Compound & Space group & Case & experiment & Theory & Result \\
\hline
GaSc₃O₆ & Cmc2₁ & hole carriers & - & r²SCAN with spin–orbit coupling & thermopower at 600 K for a doping level of 1e+18 cm⁻³ 710 uV/K; thermopower at 600 K for a doping level of 1e+19 cm⁻³ 512 uV/K; thermopower at 600 K for a doping level of 1e+20 cm⁻³ 318 uV/K; thermopower at 600 K for a doping level of 1e+21 cm⁻³ 159 uV/K \\
Cu3PSe4 & I-42m & - & Cu3PSe4 (Pmn21): volume = 20.39 Å³/atom (diffraction) & DFT-r2SCAN & average volume per atom 20.4 Å³/atom \\
Au₂PdF₈ & P2₁/c & - & - & DFT-r2SCAN & F_vib including zero-point energy at 50 K 49 meV per atom; F_vib including zero-point energy at 100 K 46 meV per atom; F_vib including zero-point energy at 200 K 30 meV per atom; F_vib including zero-point energy at 298 K 6 meV per atom; F_vib including zero-point energy at 600 K -108 meV per atom; F_vib including zero-point energy at 1000 K -316 meV per atom \\
Ba₃RhC₃N₃ & P6₃/m & - & - & DFT-r2SCAN & elastic compliance sum S11 + S12 at 0 K 7.65 1/TPa; compliance coefficient S13 (0 K) -1.44 1/TPa; compliance coefficient S33 (0 K) 9.95 1/TPa \\
BiSeCl & Pnma & at 300 K & - & r²SCAN+rVV10 & median group velocity of heat-carrying phonons along the direction of lowest thermal conductivity 0.93 km/s; median heat-carrier lifetime in the least thermally conductive direction 15 ps \\
KLi6TaO6 & R-3m & at 300 K & - & DFT-r2SCAN & frequency at 50% cumulative lattice thermal conductivity 72 cm^-1; frequency at 90% cumulative lattice thermal conductivity 300 cm^-1 \\
Ca₁₁Si₄O₁₈S & I4/mmm & - & - & DFT-r2SCAN & formation enthalpy -3.24 eV per atom \\
ZrSr₂O₄ & Pbam & hole carriers & - & r²SCAN with spin–orbit coupling & thermopower at 900 K for a doping level of 1e+18 cm⁻³ 819 uV/K; thermopower at 900 K for a doping level of 1e+19 cm⁻³ 621 uV/K; thermopower at 900 K for a doping level of 1e+20 cm⁻³ 423 uV/K; thermopower at 900 K for a doping level of 1e+21 cm⁻³ 229 uV/K \\